Calculated properties

DFT (r2SCAN) gives Ag2SnPbBr6 (space group Cm) a lattice constant a of 12.04 Å, a lattice constant b of 8.902 Å, a lattice constant c of 7.878 Å, a density of 4.602 g/cm³, a mean distance to the nearest neighbour of 2.746 Å and a β of the conventional cell of 119.2 °. DFT (r2SCAN) gives VAu4 (space group I4/mmm) (-1.5% biaxial strain in the (001) plane) a lattice constant a of 2.810 Å, a lattice constant c of 20.95 Å, a density of 16.84 g/cm³, a mean distance to the nearest neighbour of 2.770 Å, a shortest distance from Au to its first shell of neighbours of 2.743 Å and a longest distance from Au to its first shell of neighbours of 2.994 Å. hybrid DFT (HSE06) gives KCsH2I4 (space group I422, No. 97) (at a pressure of 0.5 GPa) a lattice constant a of 8.177 Å, a lattice constant c of 9.196 Å, a density of 3.681 g/cm³, a mean distance to the nearest neighbour of 2.383 Å, a shortest distance from H to its first shell of neighbours of 1.903 Å and a longest distance from H to its first shell of neighbours of 1.903 Å. HSE06+D3 predicts that B2Cl3I3 (space group P-6, No. 174) (at a pressure of 0.5 GPa) has a lattice constant a of 6.895 Å, a lattice constant c of 6.811 Å, a density of 3.012 g/cm³, a mean distance to the nearest neighbour of 1.920 Å, a shortest distance from I to its first shell of neighbours of 2.105 Å and a longest distance from I to its first shell of neighbours of 2.105 Å. DFT (r2SCAN) predicts that Au3Ni (space group P4/mmm, No. 123) (-3% (001) biaxial strain) has a lattice constant a of 2.837 Å, a lattice constant c of 7.771 Å, a density of 17.25 g/cm³, a mean distance to the nearest neighbour of 2.691 Å, a shortest distance from Au to its first shell of neighbours of 2.643 Å and a longest distance from Au to its first shell of neighbours of 2.951 Å. DFT (r2SCAN) predicts that rhombohedral BaTiO3 (space group R3m) (at 10 GPa) has a lattice constant a of 5.561 Å, a lattice constant c of 6.811 Å, a density of 6.369 g/cm³, a mean distance to the nearest neighbour of 2.129 Å, a longest distance from Ti to its first shell of neighbours of 1.966 Å and a change in volume of -6.424 %. Experiment gives BaTiO3 (R3m) at ambient pressure a = 5.655, c = 6.953 Å (diffraction). Experiment gives BaTiO3 (phase not stated) at ambient pressure a density of 6.02 g/cm³ (with 0.45 wt% Fe2O3). DFT (r2SCAN) gives SrNi2As2 (space group P-3m1) a lattice constant a of 3.972 Å, a lattice constant c of 7.035 Å, a density of 6.129 g/cm³ and a mean distance to the nearest neighbour of 2.439 Å. hybrid DFT (HSE06) gives Cd3Mg3Se5Te (space group P3m1, No. 156) (-2.4% [0001] uniaxial strain) a lattice constant a of 4.372 Å, a lattice constant c of 20.59 Å, a density of 4.543 g/cm³, a mean distance to the nearest neighbour of 2.611 Å, a shortest distance from Se to its first shell of neighbours of 2.560 Å and a longest distance from Se to its first shell of neighbours of 2.655 Å. r²SCAN+D3(BJ) predicts that antimony selenide (space group C2/m, No. 12) has a lattice constant a of 6.973 Å, a lattice constant b of 4.023 Å, a lattice constant c of 9.941 Å, a density of 5.884 g/cm³, a mean distance to the nearest neighbour of 2.827 Å and a mean distance from Sb to its 6 nearest neighbours of 2.887 Å. When Sb2Se3 (orthorhombic, Pnma) is measured, the density is 5.81 g/cm³. r²SCAN+rVV10 gives ZrWS2Se2 (space group P3m1, No. 156) (-0.8% (0001) biaxial strain) a lattice constant a of 3.395 Å, a lattice constant c of 12.76 Å, a density of 6.481 g/cm³, a mean distance to the nearest neighbour of 2.526 Å, a shortest distance from Se to its first shell of neighbours of 2.560 Å and a longest distance from Se to its first shell of neighbours of 2.653 Å. DFT (r2SCAN) gives Ga3InN3As (space group Cm, No. 8) a lattice constant a of 12.72 Å, a lattice constant b of 3.511 Å, a lattice constant c of 5.995 Å, a density of 6.109 g/cm³, a mean distance to the nearest neighbour of 2.058 Å and a β of the conventional cell of 116.4 °. DFT (r2SCAN) predicts that Zn2Mg2S3Se (space group Pm, No. 6) (-0.8% [010] uniaxial strain) has a lattice constant a of 6.462 Å, a lattice constant b of 3.929 Å, a lattice constant c of 6.889 Å, a density of 3.366 g/cm³, a mean distance to the nearest neighbour of 2.376 Å and a shortest distance from Se to its first shell of neighbours of 2.441 Å. DFT (r2SCAN) predicts that Ga2Ag3Ca (space group Cmmm, No. 65) (-2% (001) biaxial strain) has a lattice constant a of 5.195 Å, a lattice constant b of 9.555 Å, a lattice constant c of 4.575 Å, a density of 7.357 g/cm³, a mean distance to the nearest neighbour of 2.743 Å and a shortest distance from Ag to its first shell of neighbours of 2.719 Å. DFT (r2SCAN) gives In5P4Sb (space group I-4, No. 82) a lattice constant a of 9.530 Å, a lattice constant c of 6.036 Å, a density of 4.967 g/cm³ and a mean distance to the nearest neighbour of 2.585 Å. DFT (r2SCAN) gives HfCs2Cl4Br2 (space group C2/m, No. 12) (+1% (100) biaxial strain) a lattice constant a of 12.87 Å, a lattice constant b of 7.505 Å, a lattice constant c of 6.251 Å, a density of 4.101 g/cm³, a mean distance to the nearest neighbour of 2.769 Å and a shortest distance from Br to its first shell of neighbours of 2.626 Å. DFT-PBEsol gives magnesite (magnesium carbonate) a lattice constant a of 4.648 Å, a lattice constant c of 14.88 Å, a density of 3.016 g/cm³, a mean distance to the nearest neighbour of 1.454 Å, a shortest distance from O to its first shell of neighbours of 1.293 Å and a longest distance from O to its first shell of neighbours of 1.293 Å. Experimentally, MgCO3 (R-3c) has a = 4.633, c = 15.013 Å (magnesite, single crystal, natural crystal) and a density of 2960 kg/m³, or 2.96 g/cm³ (298 K). DFT-PBEsol predicts that NiMnO2 (space group Cmmm, No. 65) (at a pressure of 12 GPa) has a lattice constant a of 5.878 Å, a lattice constant b of 8.202 Å, a lattice constant c of 2.936 Å, a density of 6.832 g/cm³, a mean distance to the nearest neighbour of 2.030 Å and a shortest distance from Ni to its first shell of neighbours of 2.007 Å. DFT (r2SCAN) gives zirconium monotelluride (space group P-6m2, No. 187) (+0.75% [11-20] uniaxial strain) a lattice constant a of 3.807 Å, a lattice constant c of 3.859 Å, a density of 7.464 g/cm³, a mean distance to the nearest neighbour of 2.926 Å, a shortest distance from Zr to its first shell of neighbours of 2.926 Å and a longest distance from Zr to its first shell of neighbours of 2.930 Å. Experimentally, unstrained ZrTe (P-6m2) has a = 3.763, c = 3.862 Å (diffraction). DFT (r2SCAN) gives MnNiF6 (space group R-3) a lattice constant a of 4.904 Å, a lattice constant c of 13.15 Å, a density of 4.140 g/cm³ and a mean distance to the nearest neighbour of 1.836 Å. Measurements on it find a = 4.91, c = 13.17 Å (LiSbF6 type). DFT (r2SCAN) predicts that MoPt2-type Ni2V (+1% [001] uniaxial strain) has a lattice constant a of 2.508 Å, a lattice constant b of 3.503 Å, a lattice constant c of 7.612 Å, a density of 8.359 g/cm³, a mean distance to the nearest neighbour of 2.496 Å and a shortest distance from Ni to its first shell of neighbours of 2.492 Å. In the lab, Ni2V (Immm) shows a = 2.559, b = 3.549, c = 7.641 Å (diffraction, on the paper's own axes). DFT (r2SCAN) predicts that SnHgCu2S2Se2 (space group C2, No. 5) has a lattice constant a of 12.55 Å, a lattice constant b of 5.716 Å, a lattice constant c of 5.731 Å, a density of 6.045 g/cm³, a mean distance to the nearest neighbour of 2.384 Å and a β of the conventional cell of 116.7 °. DFT (r2SCAN) gives TlNa2PSe4 (space group I-42m, No. 121) (at a pressure of 6 GPa) a lattice constant a of 7.132 Å, a lattice constant c of 7.431 Å, a density of 5.248 g/cm³, a mean distance to the nearest neighbour of 2.446 Å, a shortest distance from Tl to its first shell of neighbours of 3.202 Å and a longest distance from Tl to its first shell of neighbours of 4.021 Å. DFT (r2SCAN) gives In3P2Sb (space group I-4m2, No. 119) a lattice constant a of 4.330 Å, a lattice constant c of 18.33 Å, a density of 5.104 g/cm³ and a mean distance to the nearest neighbour of 2.621 Å. DFT-PBEsol gives Ni5Cr (space group Cmmm, No. 65) a lattice constant a of 3.470 Å, a lattice constant b of 10.39 Å, a lattice constant c of 3.485 Å, a density of 9.136 g/cm³, a mean distance to the nearest neighbour of 2.432 Å and a mean distance from Cr to its 12 nearest neighbours of 2.444 Å.